{"compound": "BaCoOSe", "space_group": "Cmcm", "method": "PET-OMat-S (machine-learned potential)", "lowest zone-center optical phonon frequency (negative if imaginary) [cm-1]": -30.02}
{"compound": "Nb8CN7", "space_group": "C2/m", "system": "-1% uniaxial strain along [100]", "method": "optB88-vdW", "calculated E_gap [eV]": 0.00}
{"compound": "ZnO", "space_group": "F-43m", "system": "-1% biaxial strain in the (111) plane", "method": "Tersoff (force field)", "mean atomic volume [Å³/atom]": 11.7, "experimental value": "unstrained ZnO (P63mc): volume 11.90 Å³/atom (298 K, diffraction)"}
{"compound": "In6NAs5", "space_group": "P3m1", "method": "PBEsol", "formation energy [eV/atom]": -0.05}
{"compound": "CsRbPb2Cl6", "space_group": "P4/mmm", "method": "PET-OMAD-S+D3(BJ) (machine-learned potential)", "mean atomic volume [Å³/atom]": 34.1}
{"compound": "Pb3ZrTi2O9", "space_group": "Cmmm", "method": "MACE-MPA-0 (machine-learned potential)", "remark": "without LO-TO splitting", "highest Γ-point phonon frequency [cm-1]": 797}
{"compound": "ordered W0.75Mo0.25Te2", "space_group": "Pm", "method": "PBE+D3(BJ)", "formation energy [eV/atom]": -0.14}
{"compound": "GeSi2N4", "space_group": "R3m", "system": "+2.4% biaxial strain in the (11-20) plane", "method": "LDA", "lattice parameter a [Å]": 5.641, "c-axis length [Å]": 14.00, "mass density [g/cc]": 4.852, "average nearest-neighbor distance [Å]": 1.857, "min. N–1NN distance [Å]": 1.795, "longest N–X distance (X = first-shell neighbor) [Å]": 1.994}
{"compound": "aluminum oxychloride", "space_group": "Pmmn", "system": "+2% uniaxial strain along [100]", "method": "LDA", "calculated min. direct gap [eV]": 5.574}
{"compound": "4H-ZnS", "space_group": "P63mc", "system": "+3% biaxial strain in the (0001) plane", "method": "r2SCAN", "calculated min. direct gap [eV]": 2.453, "experimental value": "unstrained ZnS (4H, P63mc): band gap 3.85 eV"}
{"compound": "ordered ZnSe0.5Te0.5", "space_group": "P3m1", "system": "+1% biaxial strain in the (0001) plane", "method": "PBEsol+D3", "calculated min. direct gap [eV]": 0.599, "experimental value": "unstrained ZnSe0.5Te0.5 (alloy, F-43m): band gap 2.12 eV"}
{"compound": "In2GaAlS6", "space_group": "Cm", "method": "PBE+D3(BJ)", "electron effective mass m* [m₀]": 0.46}
{"compound": "ordered Li0.25Na1.75O", "space_group": "C2/m", "method": "MACE-MPA-0 (machine-learned potential)", "mean atomic volume [Å³/atom]": 15.8}
{"compound": "K2SnBr6", "space_group": "P21/c", "method": "r2SCAN", "remark": "doubtful", "directionally averaged hole effective mass (harmonic mean) [m₀]": 4.039}
{"compound": "KSrCO3F", "space_group": "P-6m2", "method": "PBE0@PBE", "calculated min. direct gap [eV]": 6.618, "experimental value": "optical gap 6.36 eV (single crystal, UV transmission cut-off wavelength)"}
{"compound": "ZrMnCoAl", "space_group": "F-43m", "method": "rSCAN", "magnetization M [μB/atom]": 1.25}
{"compound": "antifluorite sodium sulfide", "space_group": "Fm-3m", "method": "PET-OMat-S (machine-learned potential)", "bulk modulus K [GPa]": 30, "experimental value": "bulk modulus 49.4 GPa (antifluorite)"}
{"compound": "InGaNAs", "space_group": "P3m1", "method": "optB88-vdW", "bulk modulus K [GPa]": 66}
{"compound": "ordered InP0.5Sb0.5", "space_group": "R3m", "method": "PET-MAD-S 1.6+D3(BJ) (machine-learned potential)", "elastic stiffness constant C44 [GPa]": 21.06, "isotropic Poisson ratio (VRH)": 0.308, "Vickers hardness predicted by an empirical model [GPa]": 3.585, "aggregate compressional wave velocity VP [km s⁻¹]": 3.993, "polycrystalline shear wave velocity [km s⁻¹]": 2.105, "elastic-constant Debye temperature TD [K]": 226.4}
{"compound": "GeSi2O6", "space_group": "C222", "method": "PBE", "electron effective mass m* [m₀]": 0.55}
{"compound": "ordered Hf0.5Ti0.5Si", "space_group": "P21/m", "system": "+3% biaxial strain in the (100) plane", "method": "PBE", "longest Si–X distance (X = first-shell neighbor) [Å]": 2.870, "relative change in the (100) interplanar spacing [%]": -1.572}
{"compound": "RbClF2", "space_group": "R-3m", "method": "PET-MAD-S 1.6 (machine-learned potential)", "remark": "without LO-TO splitting", "highest Γ-point phonon frequency [cm-1]": 464}
{"compound": "MnSiCO", "space_group": "Cm", "system": "+0.75% biaxial strain in the (001) plane", "method": "PBE", "lattice parameter a [Å]": 5.386, "b-axis lattice constant [Å]": 3.168, "c-axis length [Å]": 5.363, "mass density [g/cc]": 4.029, "average nearest-neighbor distance [Å]": 1.861, "min. O–1NN distance [Å]": 1.765}
{"compound": "Pb5STe4", "space_group": "I4/mmm", "system": "at 1 GPa", "method": "GFN1-xTB (tight binding)", "mean atomic volume [Å³/atom]": 28.4}